DFT results

Fe1 P2 Ru1 Sr1 (No. 119) | MS-B86bl | electronic density of states near the Fermi level (within about 0.2 eV) 0.451 states/eV per atom
SnSi8C (R3m), at 6 GPa | GFN1-xTB (tight binding) | electronic density of states near the Fermi level (within about 0.2 eV) 0.231 states/eV per atom
Br6 Ca1 Cu1 (No. 148) | GAM | electronic density of states near the Fermi level (within about 0.2 eV) 1.178 states/eV per atom
Ba2HfBiO6 (P-1) | PBEsol | electronic density of states near the Fermi level (within about 0.2 eV) 0.246 states/eV per atom
Al1 Mn2 (No. 139), (110) biaxial strain, ε = -0.5% | HSE06 | electronic density of states near the Fermi level (within about 0.2 eV) 0.768 states/eV per atom | mean magnitude of the group velocity on the Fermi surface 3.227 10⁵ m/s | strain energy Es 0.381 meV atom⁻¹ | average in-plane stress (σxx + σyy)/2 (tensile > 0) -1.681 GPa
C2 Sb1 Sn1 Zr4 (No. 187), 3 GPa | AM05 | electronic density of states near the Fermi level (within about 0.2 eV) 0.476 states/eV per atom
Ni3Au2AgPb2 (Amm2) | PBEsol | electronic density of states near the Fermi level (within about 0.2 eV) 0.725 states/eV per atom
In2 Ti5 (No. 12), uniaxial strain ∥ [001]: -1% | r²SCAN | electronic density of states near the Fermi level (within about 0.2 eV) 0.898 states/eV per atom | strain energy Es 0.721 meV atom⁻¹ | stress along the uniaxial loading direction (positive for tension) -1.037 GPa
Ag3 Al5 (No. 8), (001) biaxial strain, ε = +1% | PBEsol | electronic density of states near the Fermi level (within about 0.2 eV) 0.271 states/eV per atom | strain energy Es 1.648 meV atom⁻¹ | average in-plane stress (σxx + σyy)/2 (tensile > 0) 1.567 GPa
Zr2GeC MAX phase | r²SCAN | electronic density of states near the Fermi level (within about 0.2 eV) 0.371 states/eV per atom
Co3 Ni1 Pd2 Sn2 (No. 115) | revTPSS | electronic density of states near the Fermi level (within about 0.2 eV) 1.085 states/eV per atom | spin polarization near the Fermi level -56.75 % | largest on-site spin moment 1.465 Bohr magnetons
L10 CoPt (P4/mmm), +2.25% shear strain between [100] and [001] | r2SCAN+SOC | electronic density of states near the Fermi level (within about 0.2 eV) 0.786 states/eV per atom | largest on-site spin moment 2.143 Bohr magnetons | maximum on-site orbital magnetic moment (absolute value) 0.073 Bohr magnetons; vs measured: CoPt (P4/mmm): ordered moment 1.7 μB (for Co, on a powder)
Al1 Au4 Zn2 (No. 139) | SCAN+rVV10 | electronic density of states near the Fermi level (within about 0.2 eV) 0.281 states/eV per atom
La3Cu2Sn4 (C2/m), +2% biaxial strain in the (100) plane | r2SCAN+SOC | electronic density of states near the Fermi level (within about 0.2 eV) 0.420 states/eV per atom
Pt7Pd (Fm-3m) | WC | electronic density of states near the Fermi level (within about 0.2 eV) 1.898 states/eV per atom
Bi1 Ca4 N2 Sb1 Zn2 (No. 123), +3% shear deformation between [001] and [110] | r²SCAN | electronic density of states near the Fermi level (within about 0.2 eV) 0.092 states/eV per atom | strain energy Es 3.464 meV atom⁻¹ | shear stress τ 1.802 GPa
SrTiH4 (R-3m), at 8 GPa | vdW-DF3-opt2 | electronic density of states near the Fermi level (within about 0.2 eV) 0.331 states/eV per atom
Nb1 W2 (No. 63) | r2SCAN+SOC | electronic density of states near the Fermi level (within about 0.2 eV) 0.404 states/eV per atom
Au1 Ba5 Zn4 (No. 123) | AM05 | electronic density of states near the Fermi level (within about 0.2 eV) 0.803 states/eV per atom
Mg1 Mn1 Pt1 Rh1 (No. 216) | HSEsol | electronic density of states near the Fermi level (within about 0.2 eV) 0.223 states/eV per atom | spin polarization near the Fermi level -22.84 % | Hill-averaged shear modulus GH 81.41 GPa | polycrystalline Young's modulus (Hill) 208.6 GPa | elastic modulus C11 236.4 GPa | elastic modulus C12 120.2 GPa
Mo2 Te6 Ti1 (No. 12) | rev-vdW-DF2 | electronic density of states near the Fermi level (within about 0.2 eV) 0.428 states/eV per atom
Ba2 Ir1 O4 (No. 139), (001) biaxial strain, ε = +2% | PBEsol | electronic density of states near the Fermi level (within about 0.2 eV) 0.579 states/eV per atom | strain energy Es 10.26 meV atom⁻¹ | average in-plane stress (σxx + σyy)/2 (tensile > 0) 5.298 GPa
Al2 Ga2 N3 P1 (No. 160), (0001) biaxial strain, ε = -1% | LDA | electronic density of states near the Fermi level (within about 0.2 eV) 0.108 states/eV per atom
CsCl-type CdLa | PBEsol | electronic density of states near the Fermi level (within about 0.2 eV) 1.274 states/eV per atom | mean magnitude of the group velocity on the Fermi surface 3.259 10⁵ m/s | Hill-averaged shear modulus GH 18.64 GPa | polycrystalline Young's modulus (Hill) 49.76 GPa | elastic modulus C11 58.72 GPa | elastic modulus C12 45.87 GPa